DFT results

With r2SCAN, we obtain for YPt5Ge (P4/mmm) a per-atom electron population of the occupied Ge(4p) states of 2.8 and a centre of gravity of the occupied Ge 4p states with respect to the Fermi energy of -4.77 eV.
Calculations on FePa4O10 (I4/m) with r2SCAN yield a magnetization M of 0.07 μB/atom.
Calculations on YBi (yttrium bismuthide) (P63/mmc) with HSE06 yield a theoretical energy band gap of 0.00 eV. As measured, YBi (Fm-3m) has a band gap of 0 eV (metallic, no gap).
With r2SCAN, we obtain for BaAg3Al5 (Cmcm) an imaginary part of the interband dielectric function at 3 eV of 13 and an imaginary part of the interband dielectric function at 5 eV of 3.7.
With r2SCAN, we obtain for YbCo2Si2 (I4/mmm) a width of the energy range where the principal components of Re ε differ in sign of 0.00 eV and a mean interband ε″ (800–2500 nm) of 35.
With r2SCAN, we obtain for CaAgAl3 (I4mm) a bare intraband plasma frequency ħω_p of 5.40 eV, a smallest principal Drude plasma energy ħω_p of 4.92 eV, a lowest-energy plasmon of 12.70 eV, a plasmonic figure of merit −ε′/ε″ at 633 nm of 0.00, an αs (opaque sample) of 40 % and a light transmittance τv of a 10 nm layer of 21 %.
With r2SCAN shifted to the HSE06 gap, we obtain for Na2U2SiO8F2 (I41/amd) a refractive index at 589 nm (E ⊥ c) of 1.80 and an index of refraction along c at a wavelength of 589 nm of 1.69.
Calculations on MnCuAu (I4mm) with r2SCAN yield a magnetization M of 1.36 μB/atom.
Calculations on Ir2Zn11 (I-43m) with r2SCAN yield a mean Ir Bader volume of 19.9 Å3 and a mean Zn Bader volume of 13.0 Å3.
Calculations on Tl3CrSe3 (P21/m) with r2SCAN+rVV10 yield a formation energy per atom of -0.58 eV/atom.
Calculations on Na2BaAg2Sb2 (R-3m) with HSE06 yield a theoretical Eg (direct) of 0.79 eV, a theoretical band gap including spin-orbit coupling of 0.12 eV and a theoretical direct gap Eg,dir with spin-orbit coupling included of 0.62 eV.
With r2SCAN, we obtain for LaRuAl4Si2 (P4/mmm) a Ru quadrupolar coupling constant CQ (absolute value) of 17.2 MHz, a highest Ru NQR frequency of 5.16 MHz, an EFG Vzz (Al) of 2.84 ×10²¹ V/m², an EFG asymmetry (Al) of 0.89, an Al quadrupolar coupling constant CQ (absolute value) of 10.1 MHz and a highest Al NQR frequency of 2.71 MHz.